SCAN gives Y2ScAlN4 (space group R3m) an effective mass of electrons of 0.28 m0. LDA gives VNb$_{2}$Ti$_{2}$N$_{5}$ (space group R3m, rhombohedral) (+1.5% isotropic strain within the (0001) plane) an electronic density of states near the Fermi level (within about 0.2 eV) of 0.498 states/eV per atom, a ΔE vs. the undeformed cell of 6.771 meV atom⁻¹ and an average in-plane stress (σ$_{xx}$ + σ$_{yy}$)/2 (tensile > 0) of 7.499 GPa. MACE-MPA-0 (machine-learned potential) gives RuCu3Al8 (space group C2) a lowest optical-branch frequency at the BZ center (negative for an imaginary mode) of 90.99 cm-1. PBE gives Al$_{3}$ScO$_{6}$ (space group P$\bar{3}$m1, trigonal) (external pressure of 4 GPa) (remark: without LO-TO splitting) an ω$_{max}$(Γ) of 756 cm-1. SevenNet-0 (machine-learned potential) gives CdNiPd$_{2}$ (space group Pmm2, orthorhombic) (remark: without LO-TO splitting) an ω$_{max}$(Γ) of 203 cm-1. PBE+D3(BJ) predicts that Re$_{2}$Nb$_{2}$S$_{5}$Se$_{3}$ (space group P3m1, trigonal) has an electronic density of states near the Fermi level (within about 0.4 eV) of 0.667 states/eV per atom and a spin polarization around the Fermi energy of 3.79 %. PBE predicts that VInC$_{2}$ (space group R3m, rhombohedral) (+3% isotropic strain within the (11$\bar{2}$0) plane) has an atomic volume of 15 Å³ per atom. SevenNet-l3i5 (machine-learned potential) gives NaLi$_{4}$F$_{5}$ (space group I4/mmm, tetragonal) a bulk modulus B of 55 GPa. PBEsol gives V$_{2}$TiLiO$_{6}$ (space group Cm, monoclinic) (-1.6% isotropic strain within the (100) plane) a lattice parameter a of 12.50 Å, a lattice parameter b of 2.887 Å, a cell parameter along the c axis of 5.757 Å, a theoretical density of 4.149 g/cm^3, a mean nearest-neighbour (NN) spacing of 1.935 Å and a d$_{min}$(Ti–first shell) of 1.877 Å. PBE predicts that AlRuCo$_{2}$ (space group Fm$\bar{3}$m, cubic) has an atomic volume of 13 Å³ per atom. r2SCAN+D3(BJ)-ATM predicts that trigonal Te (space group P3121) (+2.4% biaxial strain in the (0001) plane) (remark: without LO-TO splitting) has an ω$_{max}$(Γ) of 144 cm-1. Experiment gives unstrained Te (P3221) a highest zone-centre phonon of 141 cm⁻¹ (Raman at room temperature). PBEsol gives ZrTa2TiSi4 (space group Pmm2) (+1.5% uniaxial strain along [010]) an electronic density of states near the Fermi level (within about 0.2 eV) of 0.557 states/eV per atom. rev-vdW-DF2 gives MoPtS$_{4}$ (space group P2/m, monoclinic) an E$_{f}$ of -0.5 eV atom⁻¹. GFN1-xTB (tight binding) predicts that ReW$_{3}$S$_{4}$Se$_{4}$ (space group P3m1, trigonal) (external pressure of 4 GPa) has an electronic density of states near the Fermi level (within about 0.4 eV) of 0.264 states/eV per atom. PBEsol gives Hg$_{2}$O (space group Pn$\bar{3}$m, cubic) (remark: doubtful) an electronic density of states near the Fermi level (within about 0.2 eV) of 0.229 states/eV per atom. MACE-MPA-0 (machine-learned potential) predicts that Cd4HgSSe4 (space group R3m) (at 4 GPa) has an atomic volume of 27 Å³ per atom.